{"formula": "MgO3Zn2", "sg": "Imm2, no. 44", "xc": "DFT (PBE)", "E_form [eV per atom]": -1.8}
{"formula": "CsI", "sg": "Fm-3m", "case": "(110) surface, 13.5 Å film", "xc": "DFT-LDA", "calculated direct band gap [eV]": 3.287, "expt.": "bulk CsI (Pm-3m): band gap 6.2 eV"}
{"formula": "(111) K2PtCl6-type rubidium hexachlorotitanate surface", "case": "11.8 Å thick film", "xc": "PET-OMAD-S (machine-learned potential)", "surface energy [J/m^2]": 0.1}
{"formula": "Rb4PdPtC4", "sg": "C2/m", "xc": "DFT (PBEsol)", "lattice constant a [Å]": 13.94, "b [Å]": 5.341, "unit-cell parameter c [Å]": 9.249, "theoretical density [g/cc]": 4.457, "mean nearest-neighbour distance [Å]": 2.153, "β (conventional cell) [°]": 131.6}
{"formula": "Al2PAs", "sg": "R3m", "case": "(11-20) surface, 17.8 Å film", "xc": "HSE06 hybrid DFT", "EA [eV]": 4.3}
{"formula": "cadmium chloride (CdCl2)", "sg": "R-3m, no. 166", "xc": "DFT-LDA", "remark": "doubtful", "reciprocal of the direction-averaged inverse hole effective mass [m_e]": 1.224}
{"formula": "ilmenite-type nickel titanate", "xc": "r2SCAN meta-GGA", "volume per atom [Å³/atom]": 10, "expt.": "volume 10.08 Å³/atom (diffraction)"}
{"formula": "Hf2SSeTe2", "sg": "Pm, no. 6", "xc": "rev-vdW-DF2", "calculated energy gap [eV]": 0.0}
{"formula": "AlGaInSSe2", "case": "2D form", "xc": "DFT (PBEsol)", "remark": "doubtful", "ionization potential (IP) [eV]": 5.9}
{"formula": "AuLi2Mg3", "sg": "P-3m1, no. 164", "case": "neutral Li_Mg defect (14-fold site), calculated in a cell of 36 atoms", "xc": "DFT (PBEsol)", "mean radial displacement of the defect's first coordination shell (positive outward) [Å]": -0.029, "largest displacement of a host atom [Å]": 0.134}
{"formula": "AsIn4Sb3", "sg": "P-43m, no. 215", "xc": "DFT (PBEsol)", "lattice constant a [Å]": 6.414, "theoretical density [g/cc]": 5.660, "mean nearest-neighbour distance [Å]": 2.730, "mean nearest-neighbour (NN) distance of indium for a coordination number of 4 [Å]": 2.779}
{"formula": "Be2F6Zn", "sg": "C222, no. 21", "xc": "r2SCAN meta-GGA", "volume per atom [Å³/atom]": 15}
{"formula": "ZnSn3O4", "sg": "I4mm", "case": "sheet, 3 layers", "xc": "B3LYP", "calculated energy gap [eV]": 2.6}
{"formula": "(100) Cu2Pt surface", "sg": "P21/m, no. 11", "case": "8.9 Å thick film", "xc": "DFT (PBEsol)", "work function [eV]": 5.3}
{"formula": "Pt4S4Se3Te", "sg": "P1, no. 1", "case": "neutral S_Se defect (site 3 of 3), 24-atom simulation cell, with respect to the elemental phases", "xc": "rev-vdW-DF2", "energy of formation [eV]": -0.1}
{"formula": "(111) cubic cadmium fluoride surface", "case": "9.5 Å thick film", "xc": "DFT (PBE)", "ionization potential (IP) [eV]": 8.3, "expt.": "CdF2 (Fm-3m): ionisation energy 11.7 eV (photoemission threshold, UPS)"}
{"formula": "(100) Fe4Ni surface", "sg": "C2/m, no. 12", "case": "11.6 Å thick film", "xc": "MACE-MPA-0 (machine-learned potential)", "surface energy [J/m^2]": 2.8}
{"formula": "HfO2", "sg": "Pca21", "case": "(100) surface, 10.4 Å film", "xc": "DFT (PBEsol)", "surface energy [J/m^2]": 1.6}
{"formula": "AlIn3P4", "sg": "P-43m, no. 215", "xc": "WC", "compression modulus [GPa]": 71}
{"formula": "beta-manganese monoboride", "xc": "DFT (PBEsol)", "density of states N(E) averaged over approximately E_F ± 0.2 eV [states/eV per atom]": 0.619, "spin polarisation in the vicinity of the Fermi level [%]": 31.93, "largest single-site spin moment (m_max) [μB]": 1.777}
{"formula": "(110) rock-salt zirconium nitride surface", "case": "9.8 Å thick film", "xc": "LDA+SOC", "work function [eV]": 3.2, "expt.": "ZrN (Fm-3m): work function 3.9 eV"}
{"formula": "S4SnZr", "sg": "P3m1, no. 156", "xc": "HSE06 hybrid DFT", "calculated largest spacing between adjacent energy levels near the Fermi level [eV]": 1.722, "calculated E_LUMO − E_HOMO [eV]": 1.722}
{"formula": "Ge3Sb4Sn", "sg": "P-3m1, no. 164", "xc": "PET-OMAD-S (machine-learned potential)", "compression modulus [GPa]": 59}
{"formula": "(110) CNV2 surface", "sg": "P4/mmm, no. 123", "case": "10.3 Å thick film", "xc": "DFT (PBE)", "mean nearest-neighbour distance [Å]": 2.008, "film thickness measured between the outermost atomic centers [Å]": 8.500, "shortest interatomic distance [Å]": 1.915}